Simulation summary

At the r2SCAN + SOC level, Mg2I3Br in No. 12 shows a valence spin splitting of 0.00 meV, a valence spin splitting coefficient α of 0.00 eV Å, a conduction spin splitting of 0.00 meV and a conduction spin splitting coefficient α of 0.00 eV Å. At the r2SCAN level, Ca4RuSn in C2/c shows a field gradient Vzz (Ru) of -1.08 ×10²¹ V/m², a field gradient's asymmetry (Ru) of 0.71, a quadrupole coupling size (Ru) of 12.0 MHz, a highest NQR line (Ru) of 3.33 MHz, a field gradient Vzz (Sn) of 8.18 ×10²¹ V/m² and a field gradient's asymmetry (Sn) of 0.38. According to r2SCAN, Rb6AgF8 in P-1 has a magnetic moment of 0.07 μB per atom. At the r2SCAN level, BiZr2As in No. 194 shows a shear modulus of 59.7 GPa, a Young's modulus of 151 GPa, a Poisson ratio of 0.26, a density of 8.37 g/cm³, a hydrostatic bulk modulus of 106 GPa and a universal anisotropy index of 0.89. According to r2SCAN+rVV10, Tl2BaPuBr8 in P2/m has a volume of 35.7 Å³ per atom. At the r2SCAN+rVV10 level, In2Se in C2/m shows an electrons per atom (filled shells, In 5s) of 1.3, a band centre from the Fermi level (filled shells, In 5s) of -5.08 eV, an electrons per atom (filled shells, In 5p) of 1.6, an electrons per atom (filled shells, Se 4p) of 4.4 and a band centre from the Fermi level (filled shells, Se 4p) of -3.70 eV. According to r2SCAN, Ti4N3 in R-3m has a permittivity at 633 nm (ε1) of -7.2 and a permittivity at 633 nm (ε2) of 15. According to r2SCAN, Mn4ZrYGe4 in No. 123 has a reflectance (450 nm) of 45 %, a reflectance (550 nm) of 45 %, a reflectance (633 nm) of 48 % and a reflectance (650 nm) of 48 %. According to r2SCAN, AlNi2 in No. 62 has a nearest neighbours (Ni–Al) of 2.41 Å. According to r2SCAN+U, CuSbAsO6 in No. 15 has a largest spin moment within a sphere of 0.76 μB and a best other order less best altermagnet of -0.6 meV per magnetic atom. According to r2SCAN, IrSr in No. 194 has a unscreened plasma energy of free electrons of 5.36 eV, a least unscreened plasma energy over polarisations of 1.60 eV, a lowest plasmon of 9.36 eV, an interband onset of 1.02 eV, a sunlight absorbed by an opaque piece of 55 % and a daylight through a 10 nm film of 36 %. At the r2SCAN level, Au2RhTi in No. 129 shows an absorption of a small sphere in water (400 to 700 nm) of 8.7 μm²/μm³ and an absorption of a small sphere in water (700 to 1350 nm) of 3.9 μm²/μm³. According to r2SCAN+rVV10, C11H14N2O2 in No. 15 has a distance to the next valence band of 0.00 eV. According to HSE06, CeSrNaBr6 in No. 163 has a calculated least direct gap of 4.82 eV. According to r2SCAN, USiSe in No. 139 has a field gradient Vzz (Si) of -8.54 ×10²¹ V/m², a field gradient's asymmetry (Si) of 0.52, a field gradient Vzz (Se) of -1.44 ×10²¹ V/m² and a field gradient's asymmetry (Se) of 0.00. According to r2SCAN, Al4AgSr2Si3 in No. 115 has an absorption of a small sphere in water (400 to 700 nm) of 13 μm²/μm³ and an absorption of a small sphere in water (700 to 1350 nm) of 4.8 μm²/μm³. According to r2SCAN+rVV10, AcPbKCl6 in No. 102 has an energy above hull of 128 meV/atom, a cohesive energy of 3.96 eV/atom, a density of 3.61 g/cm³ and a formation energy with spin-orbit coupling of -2.171 eV/atom. At the r2SCAN+rVV10 shifted to the HSE06 gap level, BiTlNa2Se4 in No. 10 shows a calculated onset above band gap of 0.90 eV, an onset of direct absorption at 10 per μm of 1.73 eV, a direct absorption at 589 nm of 9.7 per μm and an efficiency of an ideal solar cell 0.5 μm thick by direct absorption of 5.2 %. At the r2SCAN level, Sn2PdMg in No. 63 shows an electrons per atom (filled shells, Pd 4d) of 9.4, a band centre from the Fermi level (filled shells, Pd 4d) of -3.86 eV, an electrons per atom (filled shells, Sn 5s) of 1.5, a band centre from the Fermi level (filled shells, Sn 5s) of -7.51 eV, an electrons per atom (filled shells, Sn 5p) of 2.9 and a band centre from the Fermi level (filled shells, Sn 5p) of -3.64 eV. According to r2SCAN, TaNb3V8 in P3m1 has a mean interband ε2 from 800 to 2500 nm of 51. At the r2SCAN level, Ag15In4Al in P4/mmm shows a states at the Fermi level per eV per atom of its element (Ag 4d) of 0.043, a states at the Fermi level per eV per atom of its element (In 5s) of 0.10, a states at the Fermi level per eV per atom of its element (In 5p) of 0.51 and a states at the Fermi level per eV per atom of its element (Al 3p) of 0.54. At the r2SCAN level, TaAuF6 in No. 148 shows a volume of 16.3 Å³ per atom. In the lab, In2S3 (I41/amd) shows a bulk modulus of 57 GPa (powder, 300 K, synchrotron X-ray diffraction in a diamond anvil cell). In the lab, In2S3 (spinel, Fd-3m) shows a pressure slope of the gap of 76 meV/GPa (298 K, indirect gap, optical absorption). At the r2SCAN+rVV10 level, In2S3 in No. 9 shows a gap slope with pressure of -14.6 meV/GPa, a calculated gap slope with log volume of 0.42 eV, a calculated least direct gap slope with log volume of 0.42 eV and a hydrostatic bulk modulus of 28.8 GPa. At the r2SCAN level, CdMg2P2 in No. 156 shows a nearest neighbours (Mg–P) of 2.55 Å and a nearest neighbours (Cd–P) of 2.58 Å.